DFT results

| Compound | Space group | measured | Functional | Result |
|---|---|---|---|---|
| Na3LiRu2O6 | C2/m | - | r2SCAN | electric field gradient Vzz at Li 0.061 ×10²¹ V/m²; Li-site field-gradient asymmetry parameter 0.15; abs(CQ) for Li 0.059 MHz; position of the highest-frequency peak in the lithium NQR spectrum 0.030 MHz; electric field gradient Vzz at Ru 10.0 ×10²¹ V/m²; Ru-site field-gradient asymmetry parameter 0.04 |
| monoclinic Ca2MgWO6 | C2/m | - | r²SCAN shifted to the HSE06 gap | absorption threshold for vertical transitions at α = 1 μm⁻¹ 4.94 eV; calculated onset–gap separation (E_onset − E_gap) 0.26 eV; absorption threshold for vertical transitions at α = 10 μm⁻¹ 5.16 eV; α at 589 nm (direct transitions only) 0.00 per μm; ideal PCE at 0.5 μm absorber thickness (direct transitions only) 0.0 % |
| monoclinic LiCdInSe3 | Cm | - | r²SCAN+rVV10 shifted to the HSE06 gap | index of refraction at 589 nm along a principal axis tilted 52° from a 2.64; index of refraction along b at a wavelength of 589 nm 2.67; index of refraction at 589 nm for light polarized 27° from the c-axis 2.68 |
| monoclinic CuMnP2Se6 | C2 | - | r²SCAN+rVV10 | ρ × λ (worst axis) 91.1 ×10⁻¹⁶ Ω m²; degree of spin polarization of the current 100 % |
| corundum-type Rh2O3 | - | - | r2SCAN | CBM effective mass 2.30 mₑ |
| monoclinic SrMg3Si2 | C2/m | - | r2SCAN | C44 42.2 GPa; C55 36.0 GPa; C66 33.6 GPa; C15 2.7 GPa; C25 -5.3 GPa; C35 0.1 GPa |
| rhombohedral Fe-I boracite (Fe3B7O13I) | - | Fe3B7O13I (F-43c): volume 9.52 Å³/atom (diffraction) | r²SCAN+U | atomic volume 10 Å3/atom |
| cubic RhPtCuSn | F-43m | - | r2SCAN | 450 nm reflectance 39 %; 550 nm reflectance 46 %; 633 nm reflectance 55 %; 650 nm reflectance 57 % |